Calculated properties

With r2SCAN+rVV10, we obtain for P-3m1 BaMg2Sb2(0001) on Aea2 Si2CN4(100) a work of separation of 1.04 J m-2, a shortest interatomic distance across the interface of 1.97 Å and an interface dipole Δ of -1.12 eV.
With r2SCAN+rVV10, we obtain for molybdenum diselenide (0001) with an aluminum arsenide (110) overlayer a work of separation of 0.242 J m-2, a shortest interatomic distance across the interface of 3.45 Å and an interface dipole Δ of -0.0709 eV.
With r2SCAN+rVV10, we obtain for Nb3Au (110) with a ruthenium dioxide (100) overlayer a work of separation of 5.47 J m-2, a shortest interatomic distance across the interface of 2.01 Å and a contact potential difference (CPD) of 1.67 eV.
Calculations on gallium arsenide (110) with a rubidium manganese fluoride (110) overlayer, lattice match 2 with r2SCAN+rVV10 yield a work of separation of 0.824 J m-2, a shortest interatomic distance across the interface of 2.03 Å and an interface dipole Δ of -0.885 eV.
With r2SCAN+rVV10 with HSE06 band edges, we obtain for SrIn2P2 (0001)/gallium arsenide (111)B a valence band offset of SrIn2P2 with respect to GaAs of 0.312 eV and a conduction band offset of SrIn2P2 with respect to GaAs of 0.00865 eV.
Calculations on yttrium phosphate (110) with a hafnium (10-11) overlayer with r2SCAN+rVV10 yield a shortest interatomic distance across the interface of 2.13 Å and an interface dipole Δ of 0.634 eV.
Calculations on R-3 CaSnF6(01-12) on P63/mmc K3Sb(0001) with r2SCAN+rVV10 with HSE06 band edges yield a valence band offset of CaSnF6 with respect to K3Sb of -7.50 eV and a conduction band offset of CaSnF6 with respect to K3Sb of -0.397 eV.
With r2SCAN+rVV10 with HSE06 band edges, we obtain for Ba3P4 (110)/gallium antimonide (110), lattice match 2 a valence band offset of Ba3P4 with respect to GaSb of -0.799 eV and a conduction band offset of Ba3P4 with respect to GaSb of -0.343 eV.
With r2SCAN+rVV10, we obtain for InGaO3 (11-20) with a magnesium oxide (100) overlayer a work of separation of 1.07 J m-2, a shortest interatomic distance across the interface of 2.19 Å and an interface dipole Δ of -0.699 eV.
Calculations on lutetium phosphate (110)/barium stannate (100) with r2SCAN+rVV10 with HSE06 band edges yield a valence band offset of LuPO4 with respect to BaSnO3 of -1.05 eV and a conduction band offset of LuPO4 with respect to BaSnO3 of 4.65 eV.
With r2SCAN+rVV10, we obtain for CaAgAs (10-10) with a hafnium diselenide (0001) overlayer a work of separation of 0.712 J m-2, a shortest interatomic distance across the interface of 2.85 Å and an interface dipole Δ of 1.52 eV.
With r2SCAN+rVV10 with HSE06 band edges, we obtain for cadmium germanium arsenide (110)/calcium oxide (100) a valence band offset of CdGeAs2 with respect to CaO of 1.77 eV and a conduction band offset of CdGeAs2 with respect to CaO of -3.09 eV.
Calculations on molybdenum disilicide (101) with a dimolybdenum carbide (101) overlayer with r2SCAN+rVV10 yield a work of separation of 4.06 J m-2, a shortest interatomic distance across the interface of 2.02 Å and a contact potential difference (CPD) of -1.08 eV.
With r²SCAN, we obtain for cubic BaPdO3 (Pm-3m) a volume per atom of 13.4 Å³/atom.
Calculations on bismuth stannate (110) with a strontium metaniobate (010) overlayer with r2SCAN+rVV10 yield a work of separation of 1.00 J m-2, a shortest interatomic distance across the interface of 2.03 Å and an interface dipole Δ of -0.0499 eV.
Calculations on ruthenium (0001) with a tetrapalladium sulfide (110) overlayer with r2SCAN+rVV10 yield a work of separation of 4.24 J m-2, a shortest interatomic distance across the interface of 2.67 Å and a contact potential difference (CPD) of -0.448 eV.
With r2SCAN+rVV10, we obtain for I-42d SiO2(110) on R-3m CaCN2(01-12) a work of separation of 1.02 J m-2, a shortest interatomic distance across the interface of 1.75 Å and an interface dipole Δ of 1.32 eV.
With r2SCAN+rVV10, we obtain for tetragonal barium titanate (100) with a palladium sulfide (001) overlayer a work of separation of 0.942 J m-2, a shortest interatomic distance across the interface of 2.00 Å and an interface dipole Δ of 2.69 eV.
With r2SCAN+rVV10, we obtain for InGa3N4 (010) [wurtzite (11-20)] with a titanium (10-11) overlayer (remark: this method failed a lab check: work of separation) a work of separation of 5.00 J m-2.
With r2SCAN+rVV10, we obtain for BaMg2P2 (0001) with an iron carbide (010) overlayer, lattice match 2 a shortest interatomic distance across the interface of 2.32 Å and an interface dipole Δ of 1.47 eV.
In experiments on Ca3WO6 (P21/c), the band gap is 3.6 eV (powder, diffuse reflectance). With HSE06, we obtain for double perovskite Ca3WO6 a computed energy band gap of 4.70 eV.
With HSE06+SOC, we obtain for the Si1−xGex (x = 0.40625)–germanium heterointerface, (001) orientation, at the in-plane lattice constant of Ge a conduction band offset of Ge with respect to Si0.59375Ge0.40625 of 0.432 eV, a valence band offset of Si0.59375Ge0.40625 with respect to Ge of -0.330 eV, a computed band gap of Si0.59375Ge0.40625 of 0.614 eV and a computed band gap of Ge of 0.716 eV.
Calculations on P63/mmc Zr(0001) on Ibam SiS2(100) with r2SCAN+rVV10 (remark: this method failed a lab check: work of separation) yield a work of separation of 2.34 J m-2.
Calculations on Pm-3m LaAlO3(110) on Pm-3m Ca3PN(110) with r2SCAN+rVV10 with HSE06 band edges yield a valence band offset of LaAlO3 with respect to Ca3PN of -3.85 eV and a conduction band offset of LaAlO3 with respect to Ca3PN of -0.603 eV.
With r2SCAN+rVV10 with HSE06 band edges, we obtain for Pm-3m TlCl(110) on Fd-3m Si(110), fit 2 a valence band offset of TlCl with respect to Si of -1.35 eV and a conduction band offset of TlCl with respect to Si of -0.202 eV.
Calculations on P63/mmc Zr(10-10) on Fm-3m TaC(100) with r2SCAN+rVV10 yield a work of separation of 3.63 J m-2, a shortest interatomic distance across the interface of 2.22 Å and a contact potential difference (CPD) of 0.247 eV.
Calculations on orthorhombic La3Ga2Al9(001) surface (Immm) with r²SCAN yield a surface energy γ of 1.02 J m-2.
Calculations on P63/mmc C(0001) on P21/m HfSe3(001) with r2SCAN+rVV10 yield a shortest interatomic distance across the interface of 3.56 Å and an interface dipole Δ of -0.728 eV.
With r2SCAN+rVV10 with HSE06 band edges, we obtain for tantalum hemicarbide (0001) on thallium tetrafluoroaluminate (001) (remark: this method failed a lab check: a barrier's change between two metals on one substrate) an n-type Schottky barrier height of 2.29 eV and a p-type Schottky barrier height of 2.97 eV.
Calculations on Sr3P4 (110)/indium phosphide (100) with r2SCAN+rVV10 with HSE06 band edges yield a valence band offset of Sr3P4 with respect to InP of 0.0691 eV and a conduction band offset of Sr3P4 with respect to InP of 0.188 eV.
Calculations on the 2D heterostructure molybdenum trioxide/bismuth selenide with HSE06 with r2SCAN's spin-orbit shift (remark: unreliable, as it has next to no gap) yield a computed band gap of Bi2Se3 of 0.915 eV and a computed band gap of MoO3 of 3.04 eV.
Calculations on an AlBe/amorphous alumina stack with r²SCAN (remark: a learned potential made the glass; this method failed a lab check: effective work function on HfO₂) yield an effective work function (EWF) of 3.60 eV.